ordered In0.75Ga0.25S, two-dimensional structure, isotropic in-plane strain of -0.5% by HSE03 (remark: doubtful) → electron affinity (EA) 4.12 eV
Pb3Ti2SiO9 in P4/mmm, at 10 GPa by PBEsol → calculated bandgap 1.06 eV
Ga2PbO4 in Ama2, No. 40 by PBEsol → volume per atom 15.1 Å³ per atom [measured: volume = 15.07 Å³/atom (diffraction)]
AgAu2Sn in Pmm2 by PBE → calculated bandgap 0.00 eV
ZnCdMg2O4 in P3m1, No. 156, +2.4% equibiaxial strain in (11-20) by r2SCAN → calculated minimum direct energy gap 1.067 eV
CdGeP2 in P-4m2, at 2 GPa by MACE-MPA-0 (machine-learned potential) → lowest zone-centre optic mode frequency (negative when imaginary) 56.72 1/cm
Ti3HfCN3 in Amm2 by PET-OMat-S (machine-learned potential) → lowest zone-centre optic mode frequency (negative when imaginary) 129.4 1/cm
Pb2ZnTe3 in I4/mmm by TPSS → calculated bandgap 0.00 eV
InNaF4 in R-3m, No. 166 by PBE → calculated minimum direct energy gap 4.542 eV
GaLiSiO4 in C2/m, No. 12, P = 12 GPa by r2SCAN (remark: doubtful) → hole effective mass m_h* harmonically averaged over directions 1.637 m_e
Co2FeAl in P4/mmm by PBE → enthalpy of formation -0.32 eV per atom [measured: Co2FeAl (alloy, Pm-3m): formation enthalpy = -90 kJ/mol (298 K, high-temperature direct synthesis calorimetry)]
AlRbPBr in Cc, No. 9, +0.5% equibiaxial strain in (100) by PBEsol → a-axis lattice constant 7.580 angstrom, b lattice parameter 12.09 angstrom, cell parameter along the c axis 5.932 angstrom, volumetric mass density 2.960 g/cm³, mean NN distance 2.653 angstrom, min. Rb–1NN distance 3.502 angstrom
Au2PTe3I2 in Pm, No. 6, ε_biax = +2% in the (001) plane, all other strains zero by PBE → DOS near E_F (about ±0.2 eV) 0.359 states/eV per atom, ΔE vs. the undeformed cell 6.509 meV per atom, average in-plane stress (tensile positive) 1.631 GPa
Sc2Bi2As3Br3 in C2/m by PBE+D3(BJ) → DOS near E_F (about ±0.2 eV) 0.152 states/eV per atom
Si2GeO6 in C2 by PET-OMAD-S (machine-learned potential) → volume per atom 13.1 Å³ per atom
NiZr2 in I4/mcm, No. 140, P = 6 GPa by r2SCAN → DOS near E_F (about ±0.2 eV) 0.870 states/eV per atom
Li2BiNbO6 in Amm2, +3% uniaxial strain along [010] by LAK → hole effective mass m_h* harmonically averaged over directions 3.043 m_e
copper silver selenide in P4/nmm, No. 129, +1.5% strain along [110], no Poisson relaxation by PBEsol (remark: doubtful) → DOS near E_F (about ±0.2 eV) 0.099 states/eV per atom
CoF3 in R-3c by PBE → spin polarization P close to the Fermi level -58.42 %
MnSe in P63/mmc by optB88-vdW (remark: not the ground state; doubtful) → lowest zone-centre optic mode frequency (negative when imaginary) 119.0 1/cm
V6TaN7 in R-3, No. 148 by MS2 (remark: doubtful: it includes the strain energy of another functional's geometry) → enthalpy of formation -1.08 eV per atom
Mg2C in Fm-3m by revPBE → calculated bandgap 0.74 eV
NbTi4N5 in R-3m, No. 166, uniaxially strained by -1.5% along [0001] by LDA → mean strain normal to the load axis 0.456 %
AlGa2As3 in P63mc, No. 186 by PET-MAD-S 1.6 (machine-learned potential) → E − E(P3m1 order, 17% unlike pairs) 0.493 meV per atom